| compound | space group | case | functional | remark | result | measured |
|---|---|---|---|---|---|---|
| CaMgC2N4 | C2/m | - | PET-OMAD-S (machine-learned potential) | - | E<sub>form</sub> -0.81 eV atom⁻¹ | - |
| α-Ti | - | (0001)-oriented surface, film 11.5 angstroms in thickness | PW91 | - | DOS near E<sub>F</sub> (about ±0.2 eV) 1.408 states/eV per atom | - |
| monoclinic BiSSb₃Se₄Te | Cm | - | PBE+D3(BJ) | doubtful: the gap is so narrow that the bands may be inverted | electron effective mass m* 0.14 m_e | - |
| Ba<sub>4</sub>Zr<sub>2</sub>SnPbO<sub>12</sub> | I4/mmm | - | PBE | doubtful | directional harmonic mean hole mass ⟨1/m<sub>h</sub>*⟩⁻¹ 1.266 m_e | - |
| demicheleite-(I) (BiSI) | Pnma | - | LAK | doubtful: it includes the strain energy of another functional's geometry | E<sub>form</sub> -0.57 eV atom⁻¹ | formation enthalpy = -116.3 kJ/mol (powder, 298 K, decomposition pressure measurements) |
| ordered PbS<sub>0.5</sub>Se<sub>0.5</sub> | P4mm | - | r²SCAN | - | computed energy band gap 0.58 eV | PbS0.5Se0.5 (alloy, Fm-3m): band gap = 0.33 eV (300 K) |
| Ta<sub>2</sub>Se<sub>5</sub> (tantalum selenide) | Pbam | point defect V<sub>Se</sub><sup>×</sup> (site 1 of 3), simulation box of 28 atoms | HSE06 | doubtful: the moment doesn't fit the electron count, so bands are partly filled on this k-mesh | computed HOMO-LUMO gap 0.000 eV; net μ<sub>spin</sub> per cell 1 Bohr magnetons; largest local spin magnetic moment μ<sub>spin</sub> 0.166 Bohr magnetons | - |
| GaAl6P5As2 | R3m | neutral Al vacancy (site 3 of 6), 42-atom cell | PBE | doubtful: the moment doesn't fit the electron count, so bands are partly filled on this k-mesh | computed largest spacing between adjacent energy levels near the Fermi level 0.962 eV; computed HOMO-LUMO gap 0.000 eV | - |
| CaMg5W2O12 | P-1 | - | MACE-MPA-0 (machine-learned potential) | - | Hill shear modulus 67.92 GPa; Hill Young's modulus E<sub>H</sub> 173.5 GPa; maximum phonon frequency at Γ (simulation cell) 804.0 cm^-1; excess enthalpy over a mechanical mixture of P21/c Ca<sub>3</sub>WO<sub>6</sub> and P21/c Mg<sub>3</sub>WO<sub>6</sub> 30.49 meV/atom; VRH Poisson's ratio 0.277; polycrystalline P-wave velocity 6.476 km s⁻¹ | - |
| Ga<sub>5</sub>Al<sub>2</sub>Sb<sub>7</sub> (gallium aluminum antimonide) | Imm2 | point defect Si<sub>Ga</sub> (site 1 of 3), substitution level 1/10 | r²SCAN | - | computed largest spacing between adjacent energy levels near the Fermi level 0.494 eV; computed HOMO-LUMO gap 0.000 eV | - |
| ordered Zr<sub>0.25</sub>Ti<sub>0.75</sub>NCl | Cmm2 | two-dimensional (2D) nanosheet, thickness of 2 layers | PBE+D3(BJ) | doubtful | VBM depth below vacuum 6.60 eV | - |
| willemite-II Si<sub>3</sub>N<sub>4</sub> | - | - | PBEsol | - | static dielectric constant κ 9.5 | Si3N4 (amorphous): static permittivity = 7.5 |
| 1T-TiSe<sub>2</sub> | - | two-dimensional (2D) nanosheet, thickness of 3 layers | LDA | - | DOS near E<sub>F</sub> (about ±0.2 eV) 0.308 states/eV per atom | - |
| β-InGaO<sub>3</sub> | - | (1 0 0)-oriented surface, film 19.0 angstroms in thickness | LDA | - | computed lowest direct bandgap 1.663 eV | bulk InGaO3 (β-Ga2O3 type, C2/m): band gap = 3.3 eV (approximate) |
| BaSnS2 | - | (010) film, about 12 Å thick, with Sr for the outermost Ba | PBEsol | - | average nearest-neighbor distance ⟨d<sub>NN</sub>⟩ 2.668 angstrom; z<sub>max</sub> − z<sub>min</sub> of the atomic positions 8.995 angstrom; substituent–host nearest-neighbor distance in the film 2.847 angstrom | - |
| Nb | Im-3m | - | PBE | - | DOS near E<sub>F</sub> (about ±0.4 eV) 1.417 states/eV per atom | - |